DFT results

Task: estimate the LDA result for PtTiSi (001) (space group Pnma) (film thickness 7.3 Å).
Answer: electron work function 4.2 eV

Task: estimate the r2SCAN result for WZrC (11-20) (space group P3m1) (film thickness 6.3 Å).
Answer: electron work function 3.2 eV

Q: What does r2SCAN give for a free-standing 2D crystal of SnZrSe2S2?
A: The electron work function is 6.0 eV.

Task: estimate the PBE result for GaRhHf (10-10) (space group P-62m) (film thickness 12.5 Å).
Answer: electron work function 4.2 eV

Task: estimate the PBEsol result for Si5C (100) (space group Imm2) (film thickness 5.3 Å).
Answer: electron work function 5.1 eV

Measurements on HfC (Fm-3m) find a work function of 4.63 eV.
Q: What does PBEsol give for NaCl-type HfC (001) (film thickness 13.9 Å)?
A: The electron work function is 4.1 eV.

In the lab, CoSi (P213) shows a work function of 4.87 eV (polycrystal).
Task: estimate the LDA result for B20 CoSi (001) (space group P213) (film thickness 4.4 Å).
Answer: electron work function 4.8 eV

Q: What does PBEsol give for marcasite-type RuAs2 (100) (space group Pnnm) (film thickness 13.6 Å)?
A: The electron work function is 4.8 eV.

Q: What does PBE+SOC give for YP (001) (space group Fm-3m) (film thickness 5.6 Å)?
A: The electron work function is 3.8 eV.

Q: What does PBE+D2 give for a free-standing 2D crystal of VScAs2Cl2 (space group Pm) (2 layers thick) (remark: doubtful)?
A: The electron work function is 4.8 eV.

Task: estimate the PBEsol result for a (100) slab of Ga2Ta3 (around 10 angstroms thick, outermost gallium swapped out for boron).
Answer: electron work function 4.3 eV

Q: What does LDA give for Ni4GeSi (100) (space group Pmn21) (film thickness 5.6 Å)?
A: The electron work function is 4.9 eV.

Task: estimate the PW91 result for B2 AgSc (110) (film thickness 7.2 Å).
Answer: electron work function 3.5 eV

Q: What does LDA give for a (10-10) slab of CuAuSb2 (around 11 angstroms thick, outermost antimony swapped out for indium)?
A: The electron work function is 4.2 eV.

Measurements on Ti (P63/mmc) find a work function of 4.45 eV (photoelectric).
Q: What does PBE give for hexagonal close-packed Ti (11-20) (film thickness 7.3 Å)?
A: The electron work function is 3.2 eV.

Task: estimate the PBE result for CuCoFe2 (110) (space group Pmmm) (film thickness 4.2 Å).
Answer: electron work function 4.7 eV

Task: estimate the PBE result for HgMgS2 (110) (space group P4/mmm) (film thickness 13.6 Å).
Answer: electron work function 4.9 eV

Q: What does r²SCAN+rVV10 give for a free-standing 2D crystal of FeS (space group P4/nmm) (5 layers thick) (remark: doubtful)?
A: The electron work function is 4.9 eV.

Q: What does r2SCAN give for a (10-10) slab of MnSb (around 10 angstroms thick, outermost antimony swapped out for bismuth)?
A: The electron work function is 4.4 eV.

Task: estimate the LDA result for B2 RhFe (110) (space group Pm-3m) (film thickness 4.2 Å).
Answer: electron work function 5.1 eV

Q: What does revPBE give for a (100) slab of SrBa4 (~11 Å thick ({210} of the parent cubic lattice), outermost Ba replaced by Cs)?
A: The electron work function is 0.5 eV.

Task: estimate the LDA result for the (100) surface of ZrCuSiAs (space group P4/nmm) (7.3 Å film).
Answer: electron work function 4.8 eV

Task: estimate the PBEsol result for L10 NiCu (110) (film thickness 15.7 Å).
Answer: electron work function 5.0 eV

Task: estimate the PBE result for the (10-10) surface of B6N3AsP2 (space group P31m) (4.3 Å film).
Answer: electron work function 5.2 eV

Q: What does HSE06 give for B20 RuSi (001) (film thickness 7.0 Å)?
A: The electron work function is 4.8 eV.

Q: What does PBE give for NaCl-type AlAs (001) (film thickness 13.3 Å)?
A: The electron work function is 4.7 eV.

Q: What does PBE give for a substitutional boron dopant (BC) in a sheet of C (B doping level: 3.12%) (remark: doubtful)?
A: The electron work function is 5.0 eV.

Q: What does PBEsol give for NbTa2N3 (010) (space group Amm2) (film thickness 8.8 Å)?
A: The electron work function is 4.4 eV.

Q: What does r²SCAN+SOC give for a free-standing 2D crystal of GeBi2Te4 (space group R3m) (2 layers thick) (remark: doubtful)?
A: The electron work function is 4.6 eV.

Q: What does r2SCAN give for the (100) surface of CsAgF3 (space group I4/mcm) (6.3 Å film)?
A: The electron work function is 6.4 eV.

Q: What does PBE+rVV10L give for the (10-10) surface of AlCu (space group R-3m) (5.6 Å film)?
A: The electron work function is 4.4 eV.

Q: What does rev-vdW-DF2 give for Ga substituting for Ge (next to 3 Se) in a sheet of Ge3SSeTe (1 in 12) (remark: doubtful)?
A: The electron work function is 5.9 eV.